Crystal	Theory	Length of lattice vector a [Å]	lab value
filled skutterudite Ru4LaP12	revTPSS	8.043	a = 8.056 Å